Calculated properties

langasite Ba₃Fe₃NbSi₂O₁₄; r2SCAN+U shifted to the HSE06 gap; n⊥c (λ = 589 nm): 1.92; refractive index for 589 nm light polarised parallel to the c-axis: 1.98
β-Bi₅O₇I; r2SCAN shifted to the HSE06 gap with spin–orbit coupling; 589 nm refractive index along an indicatrix axis inclined at 45° to a: 2.50; principal index of refraction at λ = 589 nm with vibration direction 27° from c: 2.53; refractive index along the b axis at 589 nm: 2.68
NaCdScF6 (P42nm); r2SCAN shifted to the HSE06 gap; n⊥c (λ = 589 nm): 1.46; refractive index for 589 nm light polarised parallel to the c-axis: 1.49
Na₃Co₅O₁₀ (Cm); r2SCAN+U shifted to the HSE06 gap; RI (λ = 589 nm, ⊥ ab plane): 2.18; RI at 589 nm (vibration direction 9° from b): 2.72; 589 nm refractive index along an indicatrix axis inclined at 9° to a: 2.74
CeOF (R-3m); r2SCAN+U shifted to the HSE06 gap; n⊥c (λ = 589 nm): 1.86; refractive index for 589 nm light polarised parallel to the c-axis: 1.83
NiN₂S₂ (C2/m); r2SCAN+rVV10 shifted to the HSE06 gap; refractive index at 589 nm for light polarized along a: 3.53; refractive index along the b axis at 589 nm: 3.53; RI (λ = 589 nm, ⊥ ab plane): 2.89
AuO (C2/m); r2SCAN+rVV10 shifted to the HSE06 gap; refractive index along the b axis at 589 nm: 2.01; refractive index at 589 nm for light polarized along a: 2.40; RI (λ = 589 nm, ⊥ ab plane): 3.44
CaAsSe₃ (P2₁/c); r2SCAN+rVV10 shifted to the HSE06 gap; 589 nm refractive index along an indicatrix axis inclined at 13° to a: 3.03; refractive index along the b axis at 589 nm: 3.11; principal index of refraction at λ = 589 nm with vibration direction 47° from c: 3.28
BaCa₂SbAs (P4mm); r2SCAN+rVV10 shifted to the HSE06 gap; n⊥c (λ = 589 nm): 2.99; refractive index for 589 nm light polarised parallel to the c-axis: 2.98
ZnTiV(PO₄)₃ (Cc); r2SCAN+U shifted to the HSE06 gap; principal index of refraction at λ = 589 nm with vibration direction 52° from c: 1.84; refractive index along the b axis at 589 nm: 1.84; 589 nm refractive index along an indicatrix axis inclined at 18° to a: 1.94
PbGe(PO4)2 (C2/m); r2SCAN shifted to the HSE06 gap with spin–orbit coupling; 589 nm refractive index along an indicatrix axis inclined at 18° to a: 1.80; refractive index along the b axis at 589 nm: 1.80; principal index of refraction at λ = 589 nm with vibration direction 14° from c: 1.85
FePO4 (Pna21); r2SCAN+U shifted to the HSE06 gap; refractive index at 589 nm for light polarized along a: 1.67; refractive index along the b axis at 589 nm: 1.67; refractive index for 589 nm light polarised parallel to the c-axis: 1.68; vs lab value: FePO4 (heterosite, Pnma): refractive index 1.89 (at 589 nm, middle principal value, natural mineral, may contain Mn); FePO4 (phase not stated): refractive index 1.75 (at 589 nm, middle principal value)
CsZn₂SbBr₈ (R3̄); r2SCAN shifted to the HSE06 gap with spin–orbit coupling; n⊥c (λ = 589 nm): 2.19; refractive index for 589 nm light polarised parallel to the c-axis: 2.20
NaCdSbS₃ (C2/c); r2SCAN shifted to the HSE06 gap; refractive index along the b axis at 589 nm: 2.75; principal index of refraction at λ = 589 nm with vibration direction 3° from c: 2.76; RI at 589 nm (almost normal to the bc plane): 2.89
TlGaSe₂ (I4/mcm); r2SCAN+rVV10 shifted to the HSE06 gap; n⊥c (λ = 589 nm): 3.34; refractive index for 589 nm light polarised parallel to the c-axis: 3.41; vs lab value: TlGaSe2 (C2/c): refractive index 2.8 (in the basal plane, 300 K, Wemple-DiDomenico fit to the index from reflection and transmission), refractive index 2.9 (single crystal, at 633 nm, light polarisation listed as parallel, [001] acoustic wave)
delafossite CuGaO₂ (R3̄m); r2SCAN shifted to the HSE06 gap; n⊥c (λ = 589 nm): 2.29; refractive index for 589 nm light polarised parallel to the c-axis: 2.02
Tl₃RuBr₇ (P1); r2SCAN+rVV10 shifted to the HSE06 gap; 589 nm refractive index along an indicatrix axis inclined at 53° to a: 2.60; 589 nm refractive index along an indicatrix axis inclined at 38° to a: 2.48; RI at 589 nm (vibration direction 31° from b): 2.69
K3La3US8 (R-3m); r2SCAN+rVV10 shifted to the HSE06 gap; n⊥c (λ = 589 nm): 2.19; refractive index for 589 nm light polarised parallel to the c-axis: 1.98
Ba₈AgAs₅ (I4̄); r2SCAN+rVV10 shifted to the HSE06 gap; n⊥c (λ = 589 nm): 3.79; refractive index for 589 nm light polarised parallel to the c-axis: 3.42
ordered Li₂Se₀.₅S₀.₅ (P4/mmm); r2SCAN shifted to the HSE06 gap; n⊥c (λ = 589 nm): 2.04; refractive index for 589 nm light polarised parallel to the c-axis: 2.05
C10H12O2S4W (P-1); r2SCAN+rVV10 shifted to the HSE06 gap; principal index of refraction at λ = 589 nm with vibration direction 18° from c: 2.83; 589 nm refractive index along an indicatrix axis inclined at 11° to a: 2.26; RI at 589 nm (vibration direction 27° from b): 2.92
NiMn₃Sn₂(PO₄)₆ (P1); r2SCAN+U shifted to the HSE06 gap; RI at 589 nm (vibration direction 54° from b): 0.75; 589 nm refractive index along an indicatrix axis inclined at 13° to a: 1.00; RI at 589 nm (vibration direction 42° from b): 1.78
Sr2MgUS5 (Cmc21); r2SCAN shifted to the HSE06 gap; refractive index at 589 nm for light polarized along a: 2.54; refractive index along the b axis at 589 nm: 2.32; refractive index for 589 nm light polarised parallel to the c-axis: 2.25
Sb₂OTe₂ (C2/m); r2SCAN+rVV10 shifted to the HSE06 gap; refractive index at 589 nm for light polarized along a: 4.21; RI (λ = 589 nm, ⊥ ab plane): 4.92; refractive index along the b axis at 589 nm: 5.90
β-Zn₃(PO₄)₂ (P2₁/c); r2SCAN shifted to the HSE06 gap; principal index of refraction at λ = 589 nm with vibration direction 7° from c: 1.68; RI at 589 nm (almost normal to the bc plane): 1.69; refractive index along the b axis at 589 nm: 1.70
AgMgZnF₆ (C2/c); r2SCAN shifted to the HSE06 gap; 589 nm refractive index along an indicatrix axis inclined at 33° to a: 1.70; refractive index along the b axis at 589 nm: 1.70; principal index of refraction at λ = 589 nm with vibration direction 34° from c: 1.80
Cu₂MgSiSe₃S (Cm); r2SCAN shifted to the HSE06 gap; 589 nm refractive index along an indicatrix axis inclined at 10° to a: 2.68; refractive index along the b axis at 589 nm: 2.73; refractive index (589 nm, nearly ⊥ ab plane): 2.81
CsRbOsO4 (I-4); r2SCAN+rVV10 shifted to the HSE06 gap; n⊥c (λ = 589 nm): 1.89; refractive index for 589 nm light polarised parallel to the c-axis: 1.64
C₁₂H₁₃N₅O₂S (P1̄); r2SCAN+rVV10 shifted to the HSE06 gap; RI at 589 nm (vibration direction 52° from b): 1.53; principal index of refraction at λ = 589 nm with vibration direction 38° from c: 1.94; 589 nm refractive index along an indicatrix axis inclined at 41° to a: 2.06
Cs2Cd2Se2S (C2/m); r2SCAN+rVV10 shifted to the HSE06 gap; principal index of refraction at λ = 589 nm with vibration direction 21° from c: 2.28; 589 nm refractive index along an indicatrix axis inclined at 11° to a: 2.37; refractive index along the b axis at 589 nm: 2.40
Fr₂Pd₃S₄ (Fmmm); r2SCAN+rVV10 shifted to the HSE06 gap; refractive index at 589 nm for light polarized along a: 2.78; refractive index along the b axis at 589 nm: 2.78; refractive index for 589 nm light polarised parallel to the c-axis: 2.81
K₃AgCo₂Br₈ (P3̄m1); r2SCAN+U+rVV10 shifted to the HSE06 gap; n⊥c (λ = 589 nm): 1.81; refractive index for 589 nm light polarised parallel to the c-axis: 1.85